DFT results

crystal  space group  case  method  remark  result  lab value
RuFeCTe  -  2D form  PBEsol  -  lattice constant a 2.925 Å; lattice constant b 5.207 Å; mean distance to the nearest neighbour 2.166 Å; height between the outermost atoms 5.817 Å  -
ScIn3O6  R3  +2% uniaxial deformation along [11-20]  LDA  -  lattice constant a 5.414 Å; lattice constant c 14.26 Å; density 6.590 g/cm³; mean distance to the nearest neighbour 2.088 Å; shortest distance from O to its first shell of neighbours 2.049 Å; longest distance from O to its first shell of neighbours 2.272 Å  -
K3Li3PAs  R3m  biaxially strained by +1.6% in the (0001) plane  PBEsol  -  lattice constant a 5.950 Å; lattice constant c 21.48 Å; density 1.846 g/cm³; mean distance to the nearest neighbour 2.774 Å; shortest distance from K to its first shell of neighbours 3.208 Å; longest distance from K to its first shell of neighbours 3.995 Å  -
AgCuO  Cmme  +1.2% uniaxial deformation along [001]  PBE  -  lattice constant a 6.032 Å; lattice constant b 7.480 Å; lattice constant c 4.196 Å; density 6.576 g/cm³; mean distance to the nearest neighbour 1.936 Å; shortest distance from Cu to its first shell of neighbours 1.829 Å  -
HfNiGe2  Pmn21  +2.4% uniaxial deformation along [001]  PBEsol  -  lattice constant a 3.864 Å; lattice constant b 5.925 Å; lattice constant c 5.531 Å; density 10.03 g/cm³; mean distance to the nearest neighbour 2.465 Å; shortest distance from Hf to its first shell of neighbours 2.698 Å  -
ordered Ta0.5Nb0.5N  Pmm2  at 5 GPa  LDA  -  lattice constant a 2.839 Å; lattice constant b 2.904 Å; lattice constant c 5.027 Å; density 12.09 g/cm³; mean distance to the nearest neighbour 2.189 Å; shortest distance from N to its first shell of neighbours 2.182 Å  -
ordered Hf0.5Zr0.5O2  Pmmn  -  PBE  -  lattice constant a 3.605 Å; lattice constant b 3.606 Å; lattice constant c 10.51 Å; density 8.113 g/cm³; mean distance to the nearest neighbour 2.072 Å  -
MnFe4  R-3m  -  PBEsol  doubtful  lattice constant a 2.414 Å; lattice constant c 29.58 Å; density 9.291 g/cm³; mean distance to the nearest neighbour 2.406 Å  -
HfTiO4  Pc  +0.5% uniaxial strain along [100]  PBE  -  lattice constant a 5.001 Å; lattice constant b 4.976 Å; lattice constant c 5.362 Å; density 7.277 g/cm³; mean distance to the nearest neighbour 1.926 Å; shortest distance from O to its first shell of neighbours 1.846 Å  unstrained HfTiO4 (Pbcn): density 7.21 g/cm³
Fe2CoNi  P-6m2  biaxially strained by +1% in the (11-20) plane  PBEsol  -  lattice constant a 2.467 Å; lattice constant c 8.195 Å; density 8.902 g/cm³; mean distance to the nearest neighbour 2.433 Å; shortest distance from Fe to its first shell of neighbours 2.433 Å; longest distance from Fe to its first shell of neighbours 2.503 Å  -
LaSb2FeO6  R3  -  PBEsol  -  lattice constant a 5.955 Å; density 6.080 g/cm³; mean distance to the nearest neighbour 2.054 Å  -
AlInO3  R3c  -  LDA  -  lattice constant a 5.100 Å; lattice constant c 13.19 Å; density 6.365 g/cm³; mean distance to the nearest neighbour 1.916 Å  -
MnFe3  R-3m  -  PBEsol  -  lattice constant a 7.922 Å; lattice constant c 2.400 Å; density 8.495 g/cm³; mean distance to the nearest neighbour 2.400 Å; shortest distance from Mn to its first shell of neighbours 2.400 Å; longest distance from Mn to its first shell of neighbours 2.423 Å  -
HfNbO4  R-3m  +1.2% uniaxial deformation along [0001]  r²SCAN  -  lattice constant a 3.510 Å; lattice constant c 17.69 Å; density 8.849 g/cm³; mean distance to the nearest neighbour 2.160 Å; shortest distance from Hf to its first shell of neighbours 2.163 Å; longest distance from Hf to its first shell of neighbours 2.212 Å  -
GaIn2BN4  Pm  -  PBE  -  lattice constant a 5.348 Å; lattice constant b 3.317 Å; lattice constant c 5.575 Å; density 6.150 g/cm³; mean distance to the nearest neighbour 1.815 Å; β of the conventional cell 91.28 °  -
KNa4CuSb2  R-3m  -  PBEsol  -  lattice constant a 5.328 Å; lattice constant c 27.09 Å; density 3.278 g/cm³; mean distance to the nearest neighbour 2.941 Å  -
lanthanum copper oxysulfide  P4/nmm  biaxially strained by +2% in the (001) plane  PBEsol  -  lattice constant a 4.015 Å; lattice constant c 8.194 Å; density 6.299 g/cm³; mean distance to the nearest neighbour 2.373 Å; shortest distance from S to its first shell of neighbours 2.392 Å; longest distance from S to its first shell of neighbours 2.392 Å  unstrained LaCuOS (ZrCuSiAs type, P4/nmm): a = 3.993, c = 8.553 Å; unstrained LaCuOS (P4/nmm): density 6.14 g/cm³ (measured density)
WMoS3Se  P3m1  -3% uniaxial deformation along [0001]  PBE+D3(BJ)  -  lattice constant a 3.188 Å; lattice constant c 11.88 Å; density 7.224 g/cm³; mean distance to the nearest neighbour 2.423 Å; shortest distance from S to its first shell of neighbours 2.403 Å; longest distance from S to its first shell of neighbours 2.404 Å  -
NbWTi2O8  Cm  -  r²SCAN  -  lattice constant a 9.887 Å; lattice constant b 3.804 Å; lattice constant c 7.970 Å; density 5.892 g/cm³; mean distance to the nearest neighbour 1.942 Å; β of the conventional cell 109.7 °  -
Ta3Mo3N4  P4mm  -0.5% uniaxial deformation along [110]  PBE  -  lattice constant a 3.037 Å; lattice constant c 12.67 Å; density 12.60 g/cm³; mean distance to the nearest neighbour 2.170 Å; shortest distance from N to its first shell of neighbours 2.137 Å; longest distance from N to its first shell of neighbours 2.281 Å  -
silicon(IV) oxide  I4/mmm  -  r²SCAN  -  lattice constant a 8.941 Å; lattice constant c 5.233 Å; density 1.908 g/cm³; mean distance to the nearest neighbour 1.603 Å  SiO2 (phase not stated): density 2.65 g/cm³ (crystalline)
PdNi2  C2/c  -  PBEsol  -  lattice constant a 4.453 Å; lattice constant b 7.671 Å; lattice constant c 4.458 Å; density 10.39 g/cm³; mean distance to the nearest neighbour 2.509 Å; β of the conventional cell 110.0 °  -
GST225  Cm  -3% uniaxial deformation along [001]  r²SCAN  -  lattice constant a 13.37 Å; lattice constant b 6.085 Å; lattice constant c 9.289 Å; density 6.053 g/cm³; mean distance to the nearest neighbour 2.801 Å; shortest distance from Te to its first shell of neighbours 2.722 Å  unstrained Ge2Sb2Te5 (phase not stated): density 6.15 g/cm³ (approximate)
CoNiAl2  Pm  biaxially strained by -0.8% in the (001) plane  PBEsol  -  lattice constant a 4.276 Å; lattice constant b 2.744 Å; lattice constant c 8.128 Å; density 5.994 g/cm³; mean distance to the nearest neighbour 2.414 Å; shortest distance from Co to its first shell of neighbours 2.354 Å  -
lead metagermanate  R32  -  PBE  -  lattice constant a 5.756 Å; lattice constant c 14.09 Å; density 8.081 g/cm³; mean distance to the nearest neighbour 2.061 Å  PbGeO3 (phase not stated): density 6.54 g/cm³ (single crystal)
Ti7TaSiC3  Cm  -  PBE  -  lattice constant a 10.84 Å; lattice constant b 6.141 Å; lattice constant c 6.288 Å; density 5.402 g/cm³; mean distance to the nearest neighbour 2.138 Å; β of the conventional cell 121.6 °  -
ZnBC  P-6m2  -  PBE  -  lattice constant a 2.725 Å  -
theta-dinickel silicide  -  at 10 GPa  PBE  -  lattice constant a 3.862 Å; lattice constant c 4.893 Å; density 7.644 g/cm³; mean distance to the nearest neighbour 2.302 Å  Ni2Si (θ, hexagonal, P63/mmc) at ambient pressure: density 7.88 g/cm³ (X-ray); Ni2Si (P63/mmc) at ambient pressure: a = 3.836, c = 4.948 Å (diffraction)
Li4Eu7Hg4Ge10  Cmmm  -  PBE+U  -  lattice constant a 7.334 Å; lattice constant b 34.82 Å; lattice constant c 4.637 Å  -
Zr3WRu2Si3  Amm2  +3% biaxial strain in the (001) plane  PBE  -  lattice constant a 3.641 Å; lattice constant b 12.24 Å; lattice constant c 6.820 Å; density 8.127 g/cm³; mean distance to the nearest neighbour 2.613 Å; shortest distance from Ru to its first shell of neighbours 2.493 Å  -
Gd2Ni17Si9  Fmmm  -  PBE+U  -  lattice constant a 10.82 Å; lattice constant b 11.25 Å; lattice constant c 11.41 Å  -
HfZrTaO6  P3m1  -  PBE  -  lattice constant a 3.575 Å; lattice constant c 8.821 Å; density 9.298 g/cm³; mean distance to the nearest neighbour 2.177 Å; shortest distance from Hf to its first shell of neighbours 2.188 Å; longest distance from Hf to its first shell of neighbours 2.211 Å  -